First-principles data

We ran rigid-ion Morse (force field) on SrSnO3 in Cmcm (at 7.5 GPa) and found that its volume is 12.8 Å³ per atom. In the lab, SrSnO3 (Pnma) at ambient pressure shows a volume of 13.07 Å³/atom (diffraction).
When InGa2Al2N5 in R3m is calculated with rSCAN, the electron effective mass is 0.21 electron masses.
When Cr3NbC4 in Pmmm (on the lattice of VCr3C4) is calculated with PBE, the density of states within about 0.2 eV of the Fermi level is 0.782 states/eV per atom, the spin polarisation near the Fermi level is 31.21 % and the largest spin moment on one atom is 0.843 μB.
We ran rev-vdW-DF2 on MoHfS3Te in P3m1 (+2% biaxial strain in the (0001) plane) and found that its lattice constant a is 3.507 Å, its lattice constant c is 12.41 Å, its density is 6.257 g/cm³, its mean distance to the nearest neighbour is 2.558 Å, its shortest distance from Hf to its first shell of neighbours is 2.550 Å and its longest distance from Hf to its first shell of neighbours is 2.571 Å.
When MoReS2Te2 in P3m1 (-0.8% uniaxial strain along [0001]) is calculated with vdW-DF2, the density of states within about 0.2 eV of the Fermi level is 0.453 states/eV per atom.
We ran PBE on PdFe2Ru in P4/mmm (remark: doubtful) and found that its volume is 13.6 Å³ per atom.
We ran PBE on VMnC2 in P-6m2 (remark: doubtful: it includes the strain energy of another functional's geometry) and found that its formation energy is -0.08 eV per atom.
We ran HSE06@PBE on Ge2SiN4 in Cc (at 8 GPa) and found that its computed smallest direct gap is 4.627 eV.
We ran PET-OMat-S (machine-learned potential) on α-silicon nitride in P31c (-2% biaxial strain in the (0001) plane) and found that its volume is 10.4 Å³ per atom. Experiment gives unstrained Si3N4 (P31c) a volume of 10.49 Å³/atom (diffraction).
When TaNaS3 in R3m (at 2 GPa) is calculated with mBJ, the computed band gap is 0.89 eV.
We ran PBEsol on alpha-quartz silica in P3_221 (+1.2% uniaxial strain along [0001]) and found that its mean transverse strain is -0.139 %.
When AlGa2ScO6 in R3 is calculated with WC, the formation energy is -2.74 eV per atom.